DFT results

AlIn2Ga3As6 (Cm) | HSE06 | calculated band gap 0.91 eV
ilmenite-type MnNiO3 (R-3), neutral O interstitial, 40-atom cell | r2SCAN | net spin moment of the cell 8 μB | largest spin moment on one atom 2.426 μB
indium(III) oxide (In2O3) (C2/m), (110) face, 12.7 Å thick | PBEsol | mean distance to the nearest neighbour 2.050 Å | distance between the film's outermost nuclei 12.06 Å | shortest distance between two atoms 1.980 Å
Mg6LuSc (P-6m2), neutral Mg vacancy (V(Mg)) (site 2 of 2), 24-atom cell, chemical potentials of the pure elements | SevenNet-l3i5 (machine-learned potential) | formation energy 1.11 eV
ordered Cd0.2Zn0.8O (Cm), neutral O vacancy (V(O)) (site 4 of 5), 30-atom cell, chemical potentials of the pure elements | MACE-MPA-0 (machine-learned potential) | formation energy 4.33 eV
ZrSiC2 (P63mc), (10-10) face, 8.6 Å thick | PBEsol | mean distance to the nearest neighbour 1.920 Å | distance between the film's outermost nuclei 8.292 Å | shortest distance between two atoms 1.802 Å
Heusler ScCu2In (Fm-3m), (110) face, 8.9 Å thick | MACE-MPA-0 (machine-learned potential) | surface energy 1.16 J/m2
ferruccite (sodium fluoroborate) (Cmcm), (001) face, 13.8 Å thick | r2SCAN | electron affinity 0.86 eV
Sr3Mg5AlSb6 (C2/m), close pair | HSE06 (remark: doubtful) | net spin moment of the cell 0.000 μB
beta-cuprous aluminate, (100) face, 5.2 Å thick | PBEsol+U | electron affinity 3.80 eV
γ-CuTi-type TiAg, (100) face, 7.2 Å thick | PBEsol | mean distance to the nearest neighbour 2.736 Å | distance between the film's outermost nuclei 5.755 Å | shortest distance between two atoms 2.606 Å
NiAs-type PtPb, (11-20) face, 4.3 Å thick | PBEsol | mean distance to the nearest neighbour 2.754 Å | distance between the film's outermost nuclei 3.070 Å | shortest distance between two atoms 2.736 Å
Mg2Cd2SeTe3 (Amm2) | PBE | lattice constant a 4.561 Å | lattice constant b 9.141 Å | lattice constant c 12.85 Å
thortveitite-type cadmium pyrovanadate | CHGNet 0.3.0 (machine-learned potential) | volume 14.9 Å³/atom; vs lab value: Cd2V2O7 (P-1): volume 12.79 Å³/atom (296 K, diffraction)
ordered WS1.5Te0.5 (Pmn21) | PBE (remark: doubtful: it includes the strain energy of another functional's geometry) | formation energy -0.60 eV/atom
TaB (Cmcm), (001) surface, 7.9 Å film | PBEsol | density of states within about 0.2 eV of the Fermi level 0.255 states/eV per atom
SnPbGe2 (P3m1), (11-20) face, 4.5 Å thick | PBE+D3 | surface energy 0.58 J/m2
TiNiGe2 (Pmn21) | PET-OMat-S (machine-learned potential) | formation energy -0.32 eV/atom
LiFeP (P4/nmm) | r2SCAN+SOC | density of states within about 0.4 eV of the Fermi level 0.470 states/eV per atom
β-ZrSi (Cmcm), (001) surface, 13.2 Å film | PBE | mean distance to the nearest neighbour 2.583 Å | distance between the film's outermost nuclei 11.47 Å | shortest distance between two atoms 2.432 Å
anti-ThCr2Si2-type Gd2BiO2, (101) face, 11.2 Å thick | PBEsol | net magnetic moment 2.79 μB/atom
GeCSi2O8 (P3) | SevenNet-l3i5 (machine-learned potential) | highest zone-centre vibration of the computed cell 1242 cm⁻¹
KAlTe2 (I4/mcm), (101) surface, 10.7 Å film | LDA | electron affinity 3.13 eV
YScN2 (P4/nmm), (100) face, 6.7 Å thick | PBE | surface energy 2.02 J/m2
SrAu2Ge2 (Fmmm) | PBEsol | volume 21.0 Å³/atom; vs lab value: SrAu2Ge2 (I4/mmm): volume 21.05 Å³/atom (diffraction)
GeCrTe3 (R-3), 2D sheet, 1L | r2SCAN+D3(BJ) | cleavage energy 0.33 J/m2
ScS (R-3m), Se substituting for S, under +3% of biaxial strain in the (111) plane, 1 in 16 | LDA | density of states within about 0.4 eV of the Fermi level 0.569 states/eV per atom
ordered Sn0.5Ge0.5Se2, In-for-Ge substitution (In(Ge)) in a sheet, 25% In-doped | LDA | work function 6.06 eV
WC-type niobium mononitride (P-6m2), (11-20) face, 7.3 Å thick | PBE (remark: doubtful: it includes the strain energy of another functional's geometry) | surface energy 2.88 J/m2
rocksalt yttrium mononitride, (001) face, 7.4 Å thick | HSE06@PBE | calculated smallest direct gap 1.475 eV; vs lab value: bulk YN (Fm-3m): smallest direct gap 1.45 eV (powder, optical absorption edge)
zincblende indium(III) arsenide | RPBE | volume 31.2 Å³/atom; vs lab value: volume 27.79 Å³/atom (diffraction)
In2AlAs2Sb (P3m1), Si substituting for Sb, under -1.6% of biaxial strain in the (0001) plane (on the ordered crystal's own axes), 1 in 4 | PBEsol (remark: doubtful) | substitution energy 0.45 eV